Computed values

When unstrained FeS2 (Pnnm) is measured, the volume is 13.61 Å³/atom (diffraction).
Task: estimate the PET-MAD-S 1.6+D3(BJ) (machine-learned potential) result for marcasite FeS2 [Pnnm] (-0.8% uniaxial strain along [001]).
Answer: cell volume per atom 13.2 Å^3/atom